Computed values

According to PET-OMat-S (machine-learned potential), Cs2LaScCd2S6 [C2/m] (1 + 1 superlattice) has a formation energy of -1.40 eV/atom. According to PBEsol, tetragonal MgTaPt<sub>2</sub> [P4/mmm] has an elastic constant C33 of 247.7 GPa, an elastic constant C44 of 118.8 GPa, a Poisson's ratio (Hill average) of 0.273, a longitudinal speed of sound in a polycrystal of 4.414 km/s, a transverse speed of sound in a polycrystal of 2.466 km/s and an elastic Debye temperature of 326.6 K. At the rev-vdW-DF2 level, a sheet of ZnSnO<sub>3</sub> (two monolayers in the same orientation, oxygen above zinc) shows a binding energy of the two layers of 0.403 J/m². At the LDA level, Mg2Co2Ga3 [C2/m] shows a density of states within about 0.4 eV of the Fermi level of 0.591 states/eV per atom. According to SevenNet-l3i5 (machine-learned potential), cubic Nb<sub>6</sub>InSn [Pm-3] (superlattice period 1 + 1) has an elastic Debye temperature of 279.1 K. At the BLYP level, hexagonal BaRh<sub>3</sub>Pb<sub>2</sub> [P6/mmm] shows a density of states within about 0.4 eV of the Fermi level of 0.486 states/eV per atom. According to HSE06, monoclinic VWO<sub>4</sub> [P2<sub>1</sub>/m] (superlattice period 4 + 4) has a theoretical band gap of 0.00 eV. According to rev-vdW-DF2, CrMoO4 [R3m] (1 + 1 superlattice) has a density of states within about 0.4 eV of the Fermi level of 0.137 states/eV per atom. According to PET-OMat-S (machine-learned potential), tetragonal La<sub>2</sub>Au<sub>8</sub>InAg [P-4m2] (superlattice period 1 + 1) has a bulk modulus of 99 GPa. At the MACE-MPA-0 (machine-learned potential) level, Mg2SiGeO6 [C2/m] (1 + 1 superlattice) shows a shear modulus (Hill average) of 78.37 GPa, a Young's modulus (Hill average) of 205.8 GPa, a highest zone-centre vibration of the computed cell of 749.1 cm⁻¹, a Poisson's ratio (Hill average) of 0.313, a longitudinal speed of sound in a polycrystal of 7.941 km/s and a transverse speed of sound in a polycrystal of 4.144 km/s. At the r2SCAN level, hexagonal TaIr<sub>3</sub> [P6<sub>3</sub>/mmc] shows a formation energy of -0.73 eV/atom. According to PET-OMat-S (machine-learned potential), orthorhombic In<sub>2</sub>BrCl [Pmmn] (superlattice period 4 + 4) has a formation energy of -0.87 eV/atom. At the HSE06 level, orthorhombic TiRhCu<sub>2</sub>Ni<sub>2</sub> [Imm2] (superlattice period 1 + 1) shows a volume of 12.2 Å³/atom. At the PBEsol level, monoclinic TiVB<sub>2</sub> [P2<sub>1</sub>/c] (superlattice period 2 + 2) shows a density of states within about 0.4 eV of the Fermi level of 0.427 states/eV per atom. According to LDA, MoWO6 [P3] (1 + 1 superlattice) has a bulk modulus of 111 GPa. According to SG4, monoclinic Ca<sub>2</sub>PtRhSi<sub>2</sub> [P2<sub>1</sub>/m] (superlattice period 2 + 2) has a theoretical band gap of 0.00 eV. Experiment gives BaTiS3 (P63/mmc) a volume of 22.92 Å³/atom (diffraction). According to r2SCAN, cubic BaTiS<sub>3</sub> [Pm-3m] has a volume of 22.4 Å³/atom. At the r2SCAN level, monoclinic La<sub>2</sub>PdPtGa<sub>2</sub>N<sub>2</sub> [P2<sub>1</sub>/m] (superlattice period 2 + 2) shows a volume of 17.6 Å³/atom. At the r2SCAN level, orthorhombic FeAuGa<sub>2</sub> [Pmma] shows a net magnetic moment of 0.61 μB/atom. According to PET-OMat-S (machine-learned potential), La4Pd4CuAg [Pmma] (2 + 2 superlattice) has a bulk modulus of 59 GPa. According to r2SCAN, Fe3CuSb4Te4 [Pm] (remark: not the ground state) has a density of states within about 0.4 eV of the Fermi level of 0.366 states/eV per atom, a spin polarisation near the Fermi level of -67.11 % and a largest spin moment on one atom of 2.919 μB. According to vdW-DF2, monoclinic Cr<sub>2</sub>TiTe<sub>2</sub>Se<sub>2</sub> [P2<sub>1</sub>/m] (superlattice period 2 + 2) has a net magnetic moment of 1.09 μB/atom. At the sX-LDA level, a sheet of Te2As2S (two layers, parallel, Te over S) shows a theoretical smallest direct gap of 1.121 eV. According to LDA, Ti2ZnCdMg4 [P4/mmm] (2 + 2 superlattice) has a density of states within about 0.4 eV of the Fermi level of 0.890 states/eV per atom. At the LDA level, hexagonal AlB<sub>2</sub> [P6/mmm] shows a density of states within about 0.4 eV of the Fermi level of 0.126 states/eV per atom. Experimentally, TaSi2 (P6422) has a bulk modulus of 192.5 GPa (295 K, resonant ultrasound spectroscopy). At the PBEsol level, TaSi2 [Fddd] shows a bulk modulus of 185 GPa. According to HSE06, rhombohedral Hf<sub>2</sub>GaC [R-3m] has a density of states within about 0.4 eV of the Fermi level of 0.225 states/eV per atom. At the HSE06 level, tetragonal Fe<sub>6</sub>AlGa [P4/mmm] (superlattice period 1 + 1) (remark: doubtful: the cells may be in different spin or electronic states, so their differences needn't come from the stated change) shows a net magnetic moment of 2.02 μB/atom. At the HSEsol level, tetragonal Ti<sub>2</sub>Cu<sub>3</sub> [I4/mmm] shows a density of states within about 0.4 eV of the Fermi level of 0.419 states/eV per atom, a spin polarisation near the Fermi level of -14.59 % and a largest spin moment on one atom of 0.572 μB. At the r2SCAN+SOC level, orthorhombic BaSrAu<sub>2</sub>P<sub>2</sub> [Pmm2] (superlattice period 2 + 2) shows a density of states within about 0.4 eV of the Fermi level of 0.200 states/eV per atom. At the r2SCAN level, orthorhombic Ta<sub>2</sub>Zn<sub>3</sub>Pt<sub>3</sub> [Pmc2<sub>1</sub>] (superlattice period 2 + 2) shows a density of states within about 0.4 eV of the Fermi level of 0.496 states/eV per atom. At the HSE06 level, orthorhombic YSi<sub>3</sub> [Cmcm] shows a volume of 18.8 Å³/atom.